Simulation summary

Nb$_{4}$Mn$_{8}$AlSn$_{3}$ (Pm$\bar{3}$m) by r2SCAN+rVV10 -> cell volume per atom 16.1 Å³/atom
PuNi3-type ThFe$_{3}$ (R$\bar{3}$m) by DFT (r2SCAN) -> cell volume per atom 16.4 Å³/atom; vs measured: volume = 16.27 Å³/atom (diffraction)
CuSi$_{3}$ (Imma) by DFT (r2SCAN) -> cell volume per atom 17.9 Å³/atom
TmFePd$_{6}$ (P4/mmm) by DFT (r2SCAN) -> cell volume per atom 15.5 Å³/atom